Calculated properties

According to DFT (PBEsol), Ti₂Sc₂O₇ in C2/m (uniaxial strain ε = +1.5% along [100]) has an a of 6.438 Å, a length of lattice vector b of 8.796 Å, a unit-cell edge length c of 5.144 Å, a D_calc of 3.446 g/cm^3, a ⟨d_NN⟩ of 1.873 Å and a smallest first-neighbour distance of scandium of 2.050 Å.
As measured, unstrained Si3N4 (Fd-3m) has a band gap of 5.05 eV. According to GFN1-xTB (tight binding), beta-Si3N4 in P63/m (+0.8% biaxial strain in the (0001) plane) has a calculated smallest direct gap of 5.010 eV.
According to DFT (PBEsol), InZnPS in R3m has a B_0 of 68 GPa.
At the AM05 level, Li₂Ge₅ in P4/mbm shows a mean atomic volume of 16.8 Å³ per atom.